With r2SCAN, we obtain for CoGe (Pm-3m) a cell volume per atom of 12.2 Å³ per atom.

With optB88-vdW, we obtain for ZrGe2SiSe8 (Imm2) (at 4 gigapascals) a density of states within about 0.4 eV of the Fermi energy of 0.501 states/eV per atom.

Calculations on ordered Ge0.5Sn2.5N4 (Pm) with PBEsol (remark: without LO-TO splitting) yield a highest Γ-point phonon frequency of 807 1/cm.

With PBEsol, we obtain for a two-dimensional (2D) nanosheet of BiSb5Se9 (+2.4% in-plane uniaxial strain perpendicular to the shortest lattice vector) a me* of 0.11 m₀.

With HSE06, we obtain for anatase-type zirconium oxide a calculated E_gap of 5.62 eV. As measured, ZrO2 (phase not stated) has a band gap of 5.8 eV (indirect).

With r2SCAN, we obtain for W3GeSi5 (Cm) a density of states within about 0.2 eV of the Fermi energy of 0.077 states/eV per atom.

With LDA, we obtain for InGaNSb (Pmm2) a lowest optical-branch frequency at the BZ center (negative for an imaginary mode) of 83.64 1/cm.

With revPBE+D3, we obtain for Mg3Cd4HgSe8 (Pm) ((010) in-plane biaxial strain of +1%) a hole effective mass mh* harmonically averaged over directions of 0.333 m₀, a strain-induced change in total energy of 0.820 meV/atom and an average in-plane stress (σxx + σyy)/2 (tensile > 0) of 0.498 GPa.

Calculations on cubic titanium(II) hydride (under uniaxial strain of +2.4% in the [111] direction, other dimensions fixed) with LDA yield a calculated E_gap of 0.00 eV. When unstrained TiH2 (Fm-3m) is measured, the band gap is 0 eV (metallic, no gap).

With PBEsol, we obtain for tetragonal gamma-lithium metaaluminate ((001) in-plane biaxial strain of -0.8%) a lowest optical-branch frequency at the BZ center (negative for an imaginary mode) of 121.0 1/cm, a mean clamped-ion dielectric constant of 2.786, a long-wavelength refractive index n∞ averaged over polarisation directions of 1.669 and a birefringence (ne − no) of -0.019. When unstrained LiAlO2 (γ, P41212) is measured, the refractive index is 1.6197 (single crystal, at 633 nm, in the basal plane).

Calculations on Ba3NiGe5O14 (P321) with r2SCAN yield a magnetic moment per atom of 0.09 μ_B/atom.

With LDA, we obtain for wurtzite gallium monoarsenide ((0001) in-plane biaxial strain of +2.4%) (remark: without LO-TO splitting) a highest Γ-point phonon frequency of 265 1/cm. Measurements on GaAs (P63mc) find a highest zone-centre phonon of 267 cm⁻¹ (nanostructure, Raman scattering at room temperature).

With r2SCAN, we obtain for Mo3Si5C8 (P3m1) (+2% (10-10) biaxial strain, out-of-plane dimension fixed) a density of states within about 0.4 eV of the Fermi energy of 0.386 states/eV per atom, a strain-induced change in total energy of 14.65 meV/atom and an average in-plane stress (σxx + σyy)/2 (tensile > 0) of 9.942 GPa.

With HSE06, we obtain for ordered Cd0.5Zn0.5Se (P3m1) a calculated lowest direct band-gap energy E_dir of 1.821 eV. As measured, Cd0.5Zn0.5Se (alloy, F-43m) has a band gap of 2.1 eV (experimental value quoted from Adachi's 2009 compilation).

Calculations on potassium tetrafluoropalladate(II) (I4/mmm) (in the K2NiF4 lattice) with vdW-DF-cx yield a density of states within about 0.2 eV of the Fermi energy of 0.255 states/eV per atom.

Calculations on Mn2PtNi (P4/mmm) with LDA (remark: not the ground state) yield a magnetic moment per atom of 1.96 μ_B/atom.